Calculated properties

Within DFT (LDA), thortveitite-type cadmium pyrovanadate is found to have a bulk modulus K of 104 GPa.
Within GFN1-xTB (tight binding), SnSi3Ge4 (space group P-43m) is found to have a bulk modulus K of 75 GPa.
CuAu-ordered Ga2SbAs (space group P-4m2) was studied in MACE-MPA-0 (machine-learned potential), where its bulk modulus K equals 51 GPa.
B3 aluminum antimonide was studied in DFT (PBE), where its bulk modulus K equals 50 GPa. Experiment gives it a bulk modulus of 58.2 GPa.
Ni2CuSn (space group Cmcm) was studied in MACE-MPA-0 (machine-learned potential), where its bulk modulus K equals 145 GPa.
Within PET-OMAD-S (machine-learned potential), IrPdSi2 (space group Pmn2_1) is found to have a bulk modulus K of 197 GPa.
Within PET-OMAD-S (machine-learned potential), La2MgIn9 (space group P-3m1) is found to have a bulk modulus K of 46 GPa.
Within MACE-MPA-0 (machine-learned potential), Zr6CoInSb (space group P-62m) is found to have a bulk modulus K of 107 GPa.
Within DFT (r2SCAN), TiSnP2N6 (space group Imm2) is found to have a bulk modulus K of 178 GPa.
In2TeSe (space group P4/mmm) was studied in DFT (PBEsol), where its bulk modulus K equals 52 GPa.
Within PET-MAD-S 1.6 (machine-learned potential), In5P2As3 (space group R3m) is found to have a bulk modulus K of 59 GPa.
diamond-cubic germanium was studied in DFT (r2SCAN), where its bulk modulus K equals 73 GPa. When it is measured, the bulk modulus is 75 GPa (diamond, single crystal, adiabatic).